DFT results

With r²SCAN, we obtain for Bi-II a cell volume per atom of 34 Å^3/atom. Experimentally, Bi (R-3m) has a volume of 35.38 Å³/atom (diffraction).

With LDA, we obtain for cubic perovskite TiPbO3 (Pmmm prior to relaxation) an E_form of -2.6 eV per atom. Experiment gives TiPbO3 (macedonite, P4mm) a formation enthalpy of -1198.7 kJ/mol (298.15 K).

With PET-MAD-S 1.6 (machine-learned potential), we obtain for TiVSi4 (titanium vanadium silicide) (Amm2) (remark: without LO-TO splitting) a highest-frequency Γ mode without LO–TO splitting of 475 cm-1.

With GGA-PBEsol, we obtain for BaSrTi2O6 (barium strontium titanium oxide) (Fm-3m) (ε_biax = +1.5% in the (001) plane) a strain energy per atom of 5.711 meV atom⁻¹ and a half-trace of the in-plane stress tensor (compression negative) of 5.132 GPa.

Calculations on Sc3InN4 (scandium indium nitride) (C2/m) with LDA yield a cell volume per atom of 11 Å^3/atom.

With GW (G₀W₀@PBE), we obtain for InBN2 (R3m) a calculated Eg^dir of 1.515 eV.

Calculations on Hf3MoN4 (hafnium molybdenum nitride) (Pmn2_1) (+0.8% uniaxial deformation along [001]) with LDA yield an electronic DOS in a window of about ±0.4 eV centered on the Fermi energy of 0.387 states/eV per atom, a strain energy per atom of 1.015 meV atom⁻¹ and a uniaxial stress (tension positive) of 3.677 GPa.

With GGA-PBE, we obtain for YInN2 (yttrium indium nitride) (R-3m) an E_form of -0.7 eV per atom.

Calculations on Mg3Sb2P4 (P-43m) (ε_biax = +2.4% in the (001) plane) with MACE-MPA-0 (machine-learned potential) (remark: without LO-TO splitting) yield a highest-frequency Γ mode without LO–TO splitting of 264 cm-1.

Calculations on GeSi2O6 (C2) (+1.5% biaxial strain in the (100) plane, other dimensions held) with SevenNet-0+D3(BJ) (machine-learned potential) yield a strain energy per atom of 1.783 meV atom⁻¹ and a half-trace of the in-plane stress tensor (compression negative) of 1.440 GPa.

With GGA-PBE, we obtain for Ti2NbTa2C5 (titanium niobium tantalum carbide) (R3m) ((10-10) plane strained biaxially by +1%, remaining dimensions unchanged) an average nearest-neighbour interatomic distance of 2.214 Å, a minimum first-shell distance around Ti of 2.188 Å and a distance from titanium to the furthest atom in its first coordination sphere of 2.233 Å.

With GGA-PBEsol, we obtain for Ti4HfCN4 (Imm2) a crystallographic density Dx of 7.351 g/cm3, an average nearest-neighbour interatomic distance of 2.120 Å, a unit cell dimension a of 3.040 Å, a b of 4.295 Å, a cell length c of 15.15 Å and a mean bond length between the Ti site and its 6 nearest neighbours of 2.142 Å.

Calculations on AgHgAsS3 (Cc) with GGA-PBE yield a unit cell dimension a of 6.783 Å, a b of 11.50 Å, a cell length c of 7.911 Å, a crystallographic density Dx of 5.616 g/cm3, an average nearest-neighbour interatomic distance of 2.370 Å and a conventional unit-cell parameter β of 113.2 degrees. When it is measured, a = 6.643, c = 7.732 Å (X-ray diffraction, on the paper's own axes) and the density is 6.15 g/cm³ (laffittite, calculated from lattice parameters, X-ray).

With MACE-MPA-0 (machine-learned potential), we obtain for AuCu3-type Sn3La (remark: without LO-TO splitting) a highest-frequency Γ mode without LO–TO splitting of 127 cm-1.

Calculations on 2H-SiC (P6_3mc) (wurtzite starting geometry) with HSE yield a calculated energy gap of 3.2 eV. Experimentally, it has a band gap of 3.3 eV (2H, indirect).

Calculations on PtVSi (platinum vanadium silicide) (F-43m) with GGA-PBEsol yield a C12 of 138.0 GPa, a C44 of 35.61 GPa, a highest spin moment of any atom of 1.375 μB, a ν_VRH of 0.385, a vL (polycrystal) of 4.922 km/s and a transverse sound velocity vt of the polycrystalline aggregate of 2.131 km/s.

With PET-OMat-S+D3(BJ) (machine-learned potential), we obtain for GeSi3C4 (P3m1) an E_form of -0.1 eV per atom.

Calculations on ZrGeO4 (P2_1) with SevenNet-0 (machine-learned potential) (remark: doubtful: it relaxed to a cell whose proportions differ from the given one's by over 8%) yield a Voigt–Reuss–Hill shear modulus of 69.64 GPa, a polycrystalline Young's modulus (Hill) of 185.5 GPa, a ν_VRH of 0.332, a vL (polycrystal) of 7.020 km/s, a transverse sound velocity vt of the polycrystalline aggregate of 3.522 km/s and a ΘD (elastic) of 525.1 K.

Calculations on MnB2 (P6/mmm) with r²SCAN yield a net magnetic moment μ of 0.0 Bohr magnetons per atom. When it is measured, the saturation moment per atom is 0.19 μB (per Mn atom, corrected for Mn3B4 impurity).

Calculations on WO3 (Pm-3m) (-1.5% uniaxial strain along [110], other dimensions held) with GGA-PBEsol (remark: without LO-TO splitting) yield a highest-frequency Γ mode without LO–TO splitting of 603 cm-1.

With GGA-PBEsol, we obtain for ScInAlN3 (scandium indium aluminum nitride) (I4mm) ((001) plane strained biaxially by +1.5%, remaining dimensions unchanged) a strain energy per atom of 6.576 meV atom⁻¹ and a half-trace of the in-plane stress tensor (compression negative) of 6.303 GPa.

With GGA-PBEsol, we obtain for In8P3As5 (Pm) (-2% biaxial strain in the (001) plane) a strain energy per atom of 8.614 meV atom⁻¹ and a half-trace of the in-plane stress tensor (compression negative) of -2.582 GPa.

Calculations on SnGeO4 (Cc) with MACE-MPA-0 (machine-learned potential) yield an E_form of -1.6 eV per atom.

With GGA-PBEsol, we obtain for NaLaZr2O6 (sodium lanthanum zirconium oxide) (Imm2) an E_form of -3.2 eV per atom.

With GGA-PBE, we obtain for TiSi3C4 (P3m1) a cell volume per atom of 11 Å^3/atom.

Calculations on TaNbSe8 (P422) with PET-OMAD-S (machine-learned potential) yield a cell volume per atom of 22 Å^3/atom.

With GGA-PBE, we obtain for IrMoO5 (iridium molybdenum oxide) (Amm2) an electronic DOS in a window of about ±0.2 eV centered on the Fermi energy of 0.278 states/eV per atom.

Calculations on ZnCdSiO4 (Imma) with MACE-MPA-0 (machine-learned potential) yield a cell volume per atom of 11 Å^3/atom.

With GGA-PBEsol, we obtain for Mn3SnC (manganese tin carbide) (Pm-3m) (ε_biax = +2% in the (001) plane) an electronic DOS in a window of about ±0.2 eV centered on the Fermi energy of 0.911 states/eV per atom, a spin polarisation near the Fermi level of -26.77 % and a highest spin moment of any atom of 1.232 μB. When unstrained Mn3SnC (cubic antiperovskite, Pm-3m) is measured, the ordered moment is 2.3 μB (for Mn, 6 K, neutron powder diffraction).

With r²SCAN, we obtain for Ni2GeO4 (Fd-3m) a net magnetic moment μ of 0.0 Bohr magnetons per atom.

With GGA-PBEsol, we obtain for a sheet of HfZrSnSe6 (+1.5% biaxial strain in its plane) an electron affinity (EA) of 5.4 eV.

Calculations on Sc2InGaS6 (scandium indium gallium sulfide) (P-6m2) with GGA-PBEsol yield a crystallographic density Dx of 3.590 g/cm3, an average nearest-neighbour interatomic distance of 2.484 Å, a unit cell dimension a of 4.069 Å, a cell length c of 15.06 Å and an average distance from the S site to its first coordination shell of 2.514 Å.